First-principles data

Calculations on MgMn3SeTe3 (space group No. 38) (on the lattice of MgZn3SeTe3) with HSE yield a mean nearest-neighbour distance of 2.609 Å and a ⟨dNN⟩ (Mn site, 4-fold coordination) of 2.641 Å.
With HSE06+D3, we obtain for C16H12N8Se2 (space group No. 2) (remark: doubtful) a harmonic average of the effective mass of holes over crystal directions of 3.866 m₀.
With GGA-PBEsol, we obtain for Mn3Sn2 (space group No. 62) a near-Fermi-level density of states (DOS, window half-width ≈ 0.4 eV) of 0.934 states/eV per atom, an electron spin polarization in an energy window around EF of -8.02 % and a max. atomic spin moment ms of 2.398 μ_B. Experiment gives it an ordered moment of 3 μB (powder, for Mn, neutron diffraction at low temperature).
Calculations on YScS (space group P4/nmm) with r²SCAN yield an average volume per atom of 20 Å³ per atom.
Calculations on As2STe2 (space group No. 10) (on the lattice of Sb2STe2) with r2SCAN+D3(BJ) yield a mean nearest-neighbour distance of 2.675 Å and a ⟨dNN⟩ (As site, 6-fold coordination) of 2.891 Å.
Calculations on CrPd6Au2 (space group No. 12) with SOGGA (remark: not the ground state) yield a near-Fermi-level density of states (DOS, window half-width ≈ 0.2 eV) of 1.256 states/eV per atom, an electron spin polarization in an energy window around EF of 42.74 % and a max. atomic spin moment ms of 2.937 μ_B.
Calculations on Sr3SiO (space group Imma) (-0.5% biaxial strain in the (100) plane) with HSE yield a computed band gap Eg of 0.6 eV. In the lab, Sr3SiO (Pnma) shows an optical gap of 0.84 eV (from a Tauc plot for a direct gap, at room temperature, by diffuse reflectance, on a pressed powder).
With HSE, we obtain for AgFeBr2I2 (space group C2) a computed band gap Eg of 2.4 eV.